DFT results

Hf2ZrPt (P4/mmm)
functional: r2SCAN
volume: 20.2 Å³ per atom

MgLa3Y2 (P4/mmm), -0.75% uniaxial strain along [110]
functional: MACE-MPA-0 (machine-learned potential)
energy difference ΔE with respect to the unstrained lattice: 0.180 meV per atom
applied uniaxial stress (σ > 0 for tension): -0.224 GPa

Ti5Ru3 (P4/mmm)
functional: HSE06
DOS within ~0.2 eV of E_F: 0.501 states/eV per atom

KCdCl2Br (P4/mmm)
functional: GAM
mean clamped-ion dielectric constant: 3.155
zero-frequency electronic refractive index (directional average): 1.776
birefringence n_∥ − n_⊥ relative to the optic axis: 0.070

BaCaZnBi2 (Cmc21)
functional: PET-OMat-S (machine-learned potential)
G_Hill: 18.66 GPa
modulus of elasticity (Hill average): 46.55 GPa
Poisson's ratio (Voigt–Reuss–Hill average): 0.247
polycrystalline longitudinal sound velocity: 2.937 km s⁻¹
polycrystalline transverse sound velocity: 1.702 km s⁻¹
Debye temperature from elastic constants: 173.5 K

ZrCrAu8 (P4/m), using the ZrTiAu8 cell parameters
functional: PBEsol
remark: without LO-TO splitting
highest optical phonon frequency at Γ: 186 1/cm

VMnAl (I4mm)
functional: PBEsol
stiffness matrix element C13: 125.5 GPa
stiffness matrix element C33: 285.6 GPa
stiffness matrix element C44: 87.37 GPa
Poisson's ratio (Voigt–Reuss–Hill average): 0.279
polycrystalline longitudinal sound velocity: 7.377 km s⁻¹
polycrystalline transverse sound velocity: 4.082 km s⁻¹

Ni2Al (I4/mcm), 8 GPa
functional: r2SCAN
remark: without LO-TO splitting
highest optical phonon frequency at Γ: 585 1/cm

SrAgPO4 (I-4)
functional: AM05
m_e*: 0.57 m_0

Zr2S (P63/mmc), -1.5% strain applied along the [0001] axis
functional: HSE06
lowest q = 0 optical phonon frequency ν_opt (minus sign if imaginary): 92.48 1/cm

CsVN2 (Fd-3m)
functional: r2SCAN
highest Gamma-point phonon wavenumber of the calculated cell: 1036 1/cm

Ca2Au3Si (Pmm2)
functional: r2SCAN
ρ: 8.879 g/cm^3
mean NN distance: 2.726 angstrom
lattice constant a: 3.708 angstrom
unit-cell parameter b: 4.502 angstrom
c-axis lattice parameter: 7.833 angstrom
average Ca-site bond length (12 nearest neighbors): 3.203 angstrom

CaLaInSn (F-43m)
functional: LAK
DOS within ~0.2 eV of E_F: 0.529 states/eV per atom
average Fermi velocity: 6.901 10⁵ m/s

Mg2LaBiO6 (R-3)
functional: HISS
volume: 13.4 Å³ per atom

K2HfH6 (P-62m)
functional: rSCAN
volume: 12.3 Å³ per atom

Cu2ZnHfSe4 (I-4)
functional: PBEsol
lowest q = 0 optical phonon frequency ν_opt (minus sign if imaginary): 48.50 1/cm

Y2CN2O2 (P-3m1), (0001) biaxial strain, ε = +3%
functional: PET-OMAD-S (machine-learned potential)
isotropic average of the lattice thermal conductivity tensor at 300 K: 4.689 W m⁻¹ K⁻¹
lattice contribution to the thermal conductivity normal to the c axis at 300 K: 5.361 W m⁻¹ K⁻¹
c-axis κ_lat at 300 K: 3.345 W m⁻¹ K⁻¹
isotropic average of the lattice thermal conductivity tensor at 300 K in the absence of isotopic disorder: 4.691 W m⁻¹ K⁻¹

LiMgSb (P63mc)
functional: PBEsol
formation energy from the elements: -0.51 eV per atom

chalcopyrite CdGeAs2 (I-42d)
functional: HSE06
theoretical bandgap: 0.48 eV
lab value: band gap 0.56 eV (295 K, infrared transmission)

Y4NS3 (I4/mmm)
functional: PET-MAD-S 1.6 (machine-learned potential)
remark: without LO-TO splitting
highest optical phonon frequency at Γ: 396 1/cm

BaAu3Ag2 (P6/mmm)
functional: HSE06
formation energy from the elements: -0.34 eV per atom

ordered Hg0.75Zn0.25S0.25Te0.75 (R3m)
functional: SevenNet-0 (machine-learned potential)
volume: 32.6 Å³ per atom

β-HgS (F-43m), +2% biaxial strain in the (001) plane
functional: optPBE-vdW
energy difference ΔE with respect to the unstrained lattice: 2.011 meV per atom
average in-plane stress (σ_xx + σ_yy)/2 (tensile > 0): 0.610 GPa

matlockite-type BaFCl (P4/nmm), +1.2% shear strain between [001] and [110]
functional: PET-MAD-S 1.6 (machine-learned potential)
remark: without LO-TO splitting
highest optical phonon frequency at Γ: 277 1/cm